Computed values

## GaInZn$_{2}$Zr$_{2}$ (space group P$\bar{6}$m2)
DFT-r2SCAN results
zirconium electric field gradient (V$_{zz}$): -11.1 ×10²¹ V/m²
EFG asymmetry parameter η at the Zr site: 0.00
Zr quadrupolar coupling constant C$_{Q}$ (absolute value): 47.4 MHz
highest Zr NQR frequency: 14.2 MHz
indium electric field gradient (V$_{zz}$): 7.91 ×10²¹ V/m²
EFG asymmetry parameter η at the In site: 0.00

## h-BN
r²SCAN+rVV10 results
boron electric field gradient (V$_{zz}$): 2.95 ×10²¹ V/m²
EFG asymmetry parameter η at the B site: 0.00
B quadrupolar coupling constant C$_{Q}$ (absolute value): 2.90 MHz
highest B NQR frequency: 1.45 MHz
nitrogen electric field gradient (V$_{zz}$): -0.30 ×10²¹ V/m²
EFG asymmetry parameter η at the N site: 0.00
measured: quadrupole coupling 2.922 MHz (for B, for ¹¹B, at room temperature, by nuclear quadrupole resonance, on a flake about 30 nm thick)

## TiP (space group P6$_{3}$/mmc)
DFT-r2SCAN results
titanium electric field gradient (V$_{zz}$): -5.21 ×10²¹ V/m²
EFG asymmetry parameter η at the Ti site: 0.00
Ti quadrupolar coupling constant C$_{Q}$ (absolute value): 31.1 MHz
highest Ti NQR frequency: 6.67 MHz
phosphorus electric field gradient (V$_{zz}$): 0.64 ×10²¹ V/m²
EFG asymmetry parameter η at the P site: 0.00

## Al$_{4}$W$_{2}$Sc (space group I4/mmm)
DFT-r2SCAN results
scandium electric field gradient (V$_{zz}$): 0.36 ×10²¹ V/m²
EFG asymmetry parameter η at the Sc site: 0.00
Sc quadrupolar coupling constant C$_{Q}$ (absolute value): 1.91 MHz
highest Sc NQR frequency: 0.410 MHz
tungsten electric field gradient (V$_{zz}$): -35.5 ×10²¹ V/m²
EFG asymmetry parameter η at the W site: 0.00

## beta-AgMgSb (space group P4/nmm)
DFT-r2SCAN results
magnesium electric field gradient (V$_{zz}$): -0.11 ×10²¹ V/m²
EFG asymmetry parameter η at the Mg site: 0.00
Mg quadrupolar coupling constant C$_{Q}$ (absolute value): 0.536 MHz
highest Mg NQR frequency: 0.161 MHz
silver electric field gradient (V$_{zz}$): -1.79 ×10²¹ V/m²
EFG asymmetry parameter η at the Ag site: 0.00

## C$_{10}$H$_{8}$Br$_{2}$Fe (space group P2$_{1}$)
r²SCAN+rVV10 results
iron electric field gradient (V$_{zz}$): 12.2 ×10²¹ V/m²
EFG asymmetry parameter η at the Fe site: 0.03

## AgLiKCl$_{3}$ (space group P2$_{1}$/m)
r²SCAN+rVV10 results
potassium electric field gradient (V$_{zz}$): 0.29 ×10²¹ V/m²
EFG asymmetry parameter η at the K site: 0.64
K quadrupolar coupling constant C$_{Q}$ (absolute value): 0.428 MHz
highest K NQR frequency: 0.228 MHz
lithium electric field gradient (V$_{zz}$): 0.037 ×10²¹ V/m²
EFG asymmetry parameter η at the Li site: 0.27

## corundum-type Tm$_{2}$S$_{3}$
DFT-r2SCAN results
sulfur electric field gradient (V$_{zz}$): -2.28 ×10²¹ V/m²
EFG asymmetry parameter η at the S site: 0.19
S quadrupolar coupling constant C$_{Q}$ (absolute value): 3.82 MHz
highest S NQR frequency: 1.92 MHz

## InKFr$_{2}$As$_{2}$ (space group Ibam)
r²SCAN+rVV10 results
indium electric field gradient (V$_{zz}$): 0.59 ×10²¹ V/m²
EFG asymmetry parameter η at the In site: 0.09
In quadrupolar coupling constant C$_{Q}$ (absolute value): 11.0 MHz
highest In NQR frequency: 1.83 MHz
arsenic electric field gradient (V$_{zz}$): -16.0 ×10²¹ V/m²
EFG asymmetry parameter η at the As site: 0.07

## HfNiTeO$_{6}$ (space group P$\bar{3}$1c)
r²SCAN+U results
nickel electric field gradient (V$_{zz}$): -0.31 ×10²¹ V/m²
EFG asymmetry parameter η at the Ni site: 0.00
Ni quadrupolar coupling constant C$_{Q}$ (absolute value): 1.22 MHz
highest Ni NQR frequency: 0.609 MHz
hafnium electric field gradient (V$_{zz}$): 25.3 ×10²¹ V/m²
EFG asymmetry parameter η at the Hf site: 0.00

## Ti$_{7}$SiN$_{8}$ (space group Fm$\bar{3}$m)
DFT-r2SCAN results
silicon electric field gradient (V$_{zz}$): 0.00 ×10²¹ V/m²

## Nb6VW (space group Amm2)
DFT-r2SCAN results
vanadium electric field gradient (V$_{zz}$): 0.22 ×10²¹ V/m²
EFG asymmetry parameter η at the V site: 0.54
V quadrupolar coupling constant C$_{Q}$ (absolute value): 0.274 MHz
highest V NQR frequency: 0.057 MHz
tungsten electric field gradient (V$_{zz}$): -2.97 ×10²¹ V/m²
EFG asymmetry parameter η at the W site: 0.03

## NaRaScSi2O7 (space group P21/m)
DFT-r2SCAN results
sodium electric field gradient (V$_{zz}$): -0.93 ×10²¹ V/m²
EFG asymmetry parameter η at the Na site: 0.30
Na quadrupolar coupling constant C$_{Q}$ (absolute value): 2.34 MHz
highest Na NQR frequency: 1.19 MHz
radium electric field gradient (V$_{zz}$): -15.1 ×10²¹ V/m²
EFG asymmetry parameter η at the Ra site: 0.53

## In$_{3}$O$_{7}$P (space group R3m)
DFT-r2SCAN results
indium electric field gradient (V$_{zz}$): -14.3 ×10²¹ V/m²
EFG asymmetry parameter η at the In site: 0.46
In quadrupolar coupling constant C$_{Q}$ (absolute value): 267 MHz
highest In NQR frequency: 43.7 MHz
phosphorus electric field gradient (V$_{zz}$): 1.44 ×10²¹ V/m²
EFG asymmetry parameter η at the P site: 0.00

## YMgZn (space group P-62m)
DFT-r2SCAN results
yttrium electric field gradient (V$_{zz}$): 4.56 ×10²¹ V/m²
EFG asymmetry parameter η at the Y site: 0.55
magnesium electric field gradient (V$_{zz}$): 0.44 ×10²¹ V/m²
EFG asymmetry parameter η at the Mg site: 0.71
Mg quadrupolar coupling constant C$_{Q}$ (absolute value): 2.13 MHz
highest Mg NQR frequency: 0.590 MHz

## La$_{3}$CSb (space group P6$_{3}$/mmc)
r²SCAN+rVV10 results
lanthanum electric field gradient (V$_{zz}$): 10.3 ×10²¹ V/m²
EFG asymmetry parameter η at the La site: 0.42
La quadrupolar coupling constant C$_{Q}$ (absolute value): 51.2 MHz
highest La NQR frequency: 10.8 MHz
carbon electric field gradient (V$_{zz}$): -0.11 ×10²¹ V/m²
EFG asymmetry parameter η at the C site: 0.00

## Li3GeF7 (space group Cm)
DFT-r2SCAN results
germanium electric field gradient (V$_{zz}$): 0.75 ×10²¹ V/m²
EFG asymmetry parameter η at the Ge site: 0.74
Ge quadrupolar coupling constant C$_{Q}$ (absolute value): 3.57 MHz
highest Ge NQR frequency: 0.568 MHz

## Al$_{3}$CoSc (space group Pnma)
DFT-r2SCAN results
scandium electric field gradient (V$_{zz}$): 2.99 ×10²¹ V/m²
EFG asymmetry parameter η at the Sc site: 0.32
Sc quadrupolar coupling constant C$_{Q}$ (absolute value): 15.9 MHz
highest Sc NQR frequency: 3.37 MHz
cobalt electric field gradient (V$_{zz}$): -2.99 ×10²¹ V/m²
EFG asymmetry parameter η at the Co site: 0.98

## CoPd2Ag (space group R-3m)
DFT-r2SCAN results
cobalt electric field gradient (V$_{zz}$): -0.46 ×10²¹ V/m²
EFG asymmetry parameter η at the Co site: 0.00
Co quadrupolar coupling constant C$_{Q}$ (absolute value): 4.64 MHz
highest Co NQR frequency: 0.993 MHz
palladium electric field gradient (V$_{zz}$): 5.42 ×10²¹ V/m²
EFG asymmetry parameter η at the Pd site: 0.00

## CdI2-type TiCl$_{2}$
r²SCAN+U+rVV10 results
titanium electric field gradient (V$_{zz}$): 4.86 ×10²¹ V/m²
EFG asymmetry parameter η at the Ti site: 0.37
Ti quadrupolar coupling constant C$_{Q}$ (absolute value): 29.0 MHz
highest Ti NQR frequency: 6.13 MHz
chlorine electric field gradient (V$_{zz}$): -0.90 ×10²¹ V/m²
EFG asymmetry parameter η at the Cl site: 0.62

## Sn$_{2}$NiSr (space group Cmcm)
DFT-r2SCAN results
strontium electric field gradient (V$_{zz}$): 2.16 ×10²¹ V/m²
EFG asymmetry parameter η at the Sr site: 0.48
Sr quadrupolar coupling constant C$_{Q}$ (absolute value): 15.9 MHz
highest Sr NQR frequency: 2.60 MHz
nickel electric field gradient (V$_{zz}$): -2.08 ×10²¹ V/m²
EFG asymmetry parameter η at the Ni site: 0.71

## SrYCuSe3 (space group Cmcm)
DFT-r2SCAN results
copper electric field gradient (V$_{zz}$): 1.03 ×10²¹ V/m²
EFG asymmetry parameter η at the Cu site: 0.78
Cu quadrupolar coupling constant C$_{Q}$ (absolute value): 5.50 MHz
highest Cu NQR frequency: 3.02 MHz

## La4SbP2O (space group Cmcm)
r²SCAN+rVV10 results
antimony electric field gradient (V$_{zz}$): 13.7 ×10²¹ V/m²
EFG asymmetry parameter η at the Sb site: 0.24
Sb quadrupolar coupling constant C$_{Q}$ (absolute value): 179 MHz
highest Sb NQR frequency: 53.2 MHz
phosphorus electric field gradient (V$_{zz}$): 0.61 ×10²¹ V/m²
EFG asymmetry parameter η at the P site: 0.19

## Pd$_{2}$NiF$_{8}$ (space group C2/m)
r²SCAN+U results
nickel electric field gradient (V$_{zz}$): -3.00 ×10²¹ V/m²
EFG asymmetry parameter η at the Ni site: 0.13
Ni quadrupolar coupling constant C$_{Q}$ (absolute value): 11.7 MHz
highest Ni NQR frequency: 5.88 MHz

## Ag$_{2}$RbAsO$_{4}$ (space group I$\bar{4}$2m)
DFT-r2SCAN results
rubidium electric field gradient (V$_{zz}$): -1.69 ×10²¹ V/m²
EFG asymmetry parameter η at the Rb site: 0.00
Rb quadrupolar coupling constant C$_{Q}$ (absolute value): 5.46 MHz
highest Rb NQR frequency: 2.73 MHz
silver electric field gradient (V$_{zz}$): 10.1 ×10²¹ V/m²
EFG asymmetry parameter η at the Ag site: 0.00

## ZnAl2Se4 (space group P-42m)
DFT-r2SCAN results
zinc electric field gradient (V$_{zz}$): -1.12 ×10²¹ V/m²
EFG asymmetry parameter η at the Zn site: 0.00
Zn quadrupolar coupling constant C$_{Q}$ (absolute value): 3.30 MHz
highest Zn NQR frequency: 0.991 MHz
aluminum electric field gradient (V$_{zz}$): 0.21 ×10²¹ V/m²
EFG asymmetry parameter η at the Al site: 0.25

## Ni$_{2}$PaThAs$_{2}$ (space group P$\bar{3}$m1)
DFT-r2SCAN results
thorium electric field gradient (V$_{zz}$): -2.63 ×10²¹ V/m²
EFG asymmetry parameter η at the Th site: 0.00
Th quadrupolar coupling constant C$_{Q}$ (absolute value): 198 MHz
highest Th NQR frequency: 59.4 MHz
nickel electric field gradient (V$_{zz}$): 0.30 ×10²¹ V/m²
EFG asymmetry parameter η at the Ni site: 0.00

## Ga$_{5}$Zn$_{12}$Y$_{2}$ (space group R$\bar{3}$m)
DFT-r2SCAN results
yttrium electric field gradient (V$_{zz}$): 0.15 ×10²¹ V/m²
EFG asymmetry parameter η at the Y site: 0.00

## Mg2AgGa2 (space group C2/m)
DFT-r2SCAN results
silver electric field gradient (V$_{zz}$): 7.09 ×10²¹ V/m²
EFG asymmetry parameter η at the Ag site: 0.28

## Sn$_{3}$Zn$_{4}$Sr$_{2}$Ge (space group P$\bar{4}$m2)
DFT-r2SCAN results
strontium electric field gradient (V$_{zz}$): 1.74 ×10²¹ V/m²
EFG asymmetry parameter η at the Sr site: 0.13
Sr quadrupolar coupling constant C$_{Q}$ (absolute value): 12.8 MHz
highest Sr NQR frequency: 2.13 MHz
germanium electric field gradient (V$_{zz}$): -12.7 ×10²¹ V/m²
EFG asymmetry parameter η at the Ge site: 0.00

## Ga$_{3}$MgLa$_{2}$ (space group Fmmm)
DFT-r2SCAN results
magnesium electric field gradient (V$_{zz}$): 2.89 ×10²¹ V/m²
EFG asymmetry parameter η at the Mg site: 0.06
Mg quadrupolar coupling constant C$_{Q}$ (absolute value): 13.9 MHz
highest Mg NQR frequency: 4.17 MHz

## Ag$_{5}$Sc$_{4}$La (space group P4/mmm)
DFT-r2SCAN results
lanthanum electric field gradient (V$_{zz}$): -17.2 ×10²¹ V/m²
EFG asymmetry parameter η at the La site: 0.00
La quadrupolar coupling constant C$_{Q}$ (absolute value): 85.7 MHz
highest La NQR frequency: 18.4 MHz